{"compound": "rock-salt LiBr", "space_group": "Fm-3m", "lab value": "band gap 7.6 eV", "method": "DFT-HSE06", "calculated least direct gap [eV]": 6.21}
{"compound": "NaLaO2", "space_group": "I41/amd", "method": "DFT-r2SCAN", "electronic permittivity": 3.64, "lowest optical vibration [cm⁻¹]": 79, "top vibration frequency [cm⁻¹]": 556}